BiOF (P4/nmm) / PBE / ρ: 7.54 g/cm3 / formation energy with respect to competing phases: 149 meV/atom / cohesive energy per atom: 3.92 eV atom⁻¹ / total density of states (TDOS) at EF: 0.20 per eV per atom [experimental value: BiOF (zavaritskite, P4/nmm): density = 9 g/cm³ (measured specific gravity)]
Sc4NiPt (I422) / r2SCAN / volume: 19.8 Å3/atom
CrRb₄S₄ (P-42₁c) / PBE / magnetization M: 0.00 μB/atom
MnMg₂O₃ (P-3m1) / r2SCANh / volume: 9.7 Å3/atom
γ-PbGe₄O₉ / HSE06 / calculated band gap: 5.30 eV
Mn₂O₃ (C2/c) / r2SCAN+U+rVV10 / maximum local magnetic moment: 3.26 Bohr magnetons / μ_0M_s: 0.00 T / energy by which FM order is favored over the best competing order: -61.7 meV per magnetic atom [experimental value: Mn2O3 (Pbca): ordered moment = 3.1 μB (for Mn, 2 K, neutron powder diffraction)]
CdAlGeN3 (Cc) / an optimally tuned hybrid (PBE-based, with a spin-orbit correction) / calculated smallest vertical gap minus fundamental gap at the optimally tuned hybrid level: 0.41 eV
TiRu₂Sb (I4/mmm) / PBE / ρ: 9.82 g/cm3 / formation energy with respect to competing phases: 83 meV/atom / cohesive energy per atom: 5.75 eV atom⁻¹ / total density of states (TDOS) at EF: 0.69 per eV per atom
InPtZrLi (F-43m) / optB86b-vdW / calculated band gap: 1.11 eV
MgNaKTe₂ (Ima2) / PBE / ρ: 3.19 g/cm3
Heusler InAu₂Y / r2SCAN / magnetization M: 0.00 μB/atom
RuNiSe₄ (P2₁/c) / r2SCAN linear response / mean-field Néel temperature T_N from linear-response theory: 184 K
Be₄MgS₅ (I-4) / r2SCAN / magnetization M: 0.00 μB/atom
ordered Zn₂NI₀.₅Cl₀.₅ (Pmn2₁) / r2SCAN+rVV10 / ρ: 5.14 g/cm3 / formation energy with respect to competing phases: 6 meV/atom / cohesive energy per atom: 2.90 eV atom⁻¹
MgTiO2(OH)2 (P21/c) / HSE06 / calculated smallest valence-to-conduction band separation at the same k-point: 4.12 eV
U2VO7(PO4) (I-4m2) / r2SCAN / formation energy from the elements: -2.84 eV atom⁻¹
MnY₂Te₄ (Fd-3m) / PBE / volume: 34.4 Å3/atom
Na₂Co(SeO₄)₂·2H₂O (P-1) / r2SCAN+U / maximum local magnetic moment: 2.62 Bohr magnetons / μ_0M_s: 0.00 T / energy by which FM order is favored over the best competing order: -2 meV per magnetic atom
La2BiAs (R-3m), compare: mixture / LDA against the same mixture / E(compound) − E(competing-phase mixture) in DFT-LDA: 18 meV/atom
CdPoO₃ (R-3) / r2SCAN+rVV10 / ρ: 8.16 g/cm3 / formation energy with respect to competing phases: 96 meV/atom / cohesive energy per atom: 3.60 eV atom⁻¹
Zn2GaAsTe2 (Pmn21) / r2SCAN+rVV10 / magnetization M: 0.00 μB/atom
In2Se2S (R3m) / a fit to the RPA's screening (on r2SCAN's bands) / range-separation parameter μ: 1.21 Å⁻¹
AuCsClF (C2/m) / HSE06 / magnetization M: 0.00 μB/atom
HgAgRbTe₂ (I-4m2) / r2SCAN+rVV10 / ρ: 6.83 g/cm3 / formation energy with respect to competing phases: 21 meV/atom / cohesive energy per atom: 2.47 eV atom⁻¹